DFT results

We ran GGA-PBEsol on boron on the carbon site (B_C) (site 2 of 2) in CGeSi2 (P3m1) (25% B doping) and found that its a-axis length is 3.440 Å, its unit-cell edge length c is 11.95 Å, its average distance from the dopant site to its 4 nearest neighbors is 2.020 Å and its ΔV_atom/V_atom is 2.442 %.
We ran r²SCAN on a (110)-oriented CoNiSi2 surface (Pmm2) (thickness t = 8.6 Å) and found that its calculated VBM–CBM gap is 0.00 eV.
We ran revTPSS on MgCu2-type Pt2Sr and found that its DOS within ~0.4 eV of E_F is 0.565 states/eV per atom.
When GeHfO6Si (P2) is calculated with GGA-PBE, the cell volume per atom is 18.5 Å³ per atom.
When a neutral vacant aluminum site (Va_Al) in AlGaMgO4 (Imma) (28-atom cell, chemical potentials of the pure elements) is calculated with GGA-PBE, the formation enthalpy is 11.62 eV.
Experimentally, the (110) surface of GaP (F-43m) has an electron affinity of 3.74 eV ((110) face, photoemission ionisation energy less the band gap). When the (110) surface of zinc-blende GaP (F-43m) (15.6 Å film) is calculated with revPBE, the conduction band minimum below the vacuum level is 4.02 eV.
Measurements on Fe (Im-3m) find a saturation moment per atom of 2.2 μB (bcc). We ran GGA-PBE on Fe (Im-3m) and found that its total magnetic moment per atom is 2.04 Bohr magnetons per atom.
We ran GGA-PBE on CdMg2O6Zn3 (P3m1) and found that its calculated largest spacing between adjacent energy levels near the Fermi level is 0.622 eV and its calculated energy gap between occupied and unoccupied states is 0.622 eV.
We ran PET-OMat-S (machine-learned potential) on Ag5CuSn2 (Pmm2) and found that its bulk modulus K is 74 GPa.
We ran r²SCAN+D4 on Al2B3GaN6 (Cm) and found that its calculated largest spacing between adjacent energy levels near the Fermi level is 2.001 eV and its calculated energy gap between occupied and unoccupied states is 2.001 eV.
When a (10-11)-oriented CaMg2Sb2 surface (P-3m1) (thickness t = 14.2 Å) is calculated with HSE06, the ionization potential is 5.28 eV.
Experiment gives undoped As2MgSi (I-42d) a band gap of 1.83 eV. We ran GGA-PBEsol on gallium on the silicon site (Ga_Si) in chalcopyrite As2MgSi (site fraction 1/8) and found that its calculated largest spacing between adjacent energy levels near the Fermi level is 1.071 eV and its calculated energy gap between occupied and unoccupied states is 0.000 eV.
We ran PBE+D3 on neutral lithium in an interstitial position (Li_i) in ordered Ge0.5Si2.5N4 (I-4) (28-atom cell, chemical potentials of the pure elements) (remark: doubtful: it includes the strain energy of another functional's geometry) and found that its formation enthalpy is 3.69 eV.
When a thin (100)-oriented layer of Al2Cl3Ga2P3 (thickness t ≈ 10 Å (ordered-cell indices), As substitution at the outermost P sites) is calculated with LDA, the conduction band minimum below the vacuum level is 4.26 eV.
We ran PBE+D3(BJ) on a two-dimensional crystal of ordered Hf0.5Ti0.5NCl (Pmm2) (1 layer thick) (remark: doubtful) and found that its ionization potential is 6.00 eV.
When the (110) surface of B2 RuAl (Pm-3m) (6.3 Å film) is calculated with GGA-PBE, the surface formation energy is 2.23 J m⁻².
When the (11-20) surface of TiNbN2 (P-6m2) (5.9 Å film) is calculated with PW91, the DOS within ~0.2 eV of E_F is 0.629 states/eV per atom.
When tungsten on the molybdenum site (W_Mo) (site 2 of 2) in Mo2N4NbTi (P2/m) (25% W doping) is calculated with TPSS, the DOS within ~0.4 eV of E_F is 0.337 states/eV per atom.
We ran optB86b-vdW on a neutral vacant selenium site (Va_Se) (site 2 of 4) in Ge5Se6Sn (Pm) (24-atom cell, chemical potentials of the pure elements) (remark: doubtful: it includes the strain energy of another functional's geometry) and found that its formation enthalpy is 2.06 eV.
As measured, MgGeN2 (Pna21) has a band gap of 4.28 eV (film, optical transmittance). When orthorhombic MgGeN2 (Pna21) is calculated with HSE06@PBE, the calculated direct band gap is 4.286 eV.
We ran r²SCAN on a sheet of Ga8Te3SeS4 and found that its direction-averaged hole mass m_h (harmonic mean) is 0.203 m_0.
We ran r²SCAN+D3(BJ) on a sheet of α-AgF2 (Pbca) (1 layer) and found that its work function φ is 7.28 eV.
We ran PBE0 on Al6BGaP8 (P1) and found that its calculated VBM–CBM gap is 2.81 eV.
When CHf4N4Zr (Imm2) is calculated with PET-MAD-S 1.6 (machine-learned potential), the polycrystalline transverse sound velocity is 3.443 km s⁻¹ and the Debye temperature Θ_D from the average sound velocity is 496.7 K.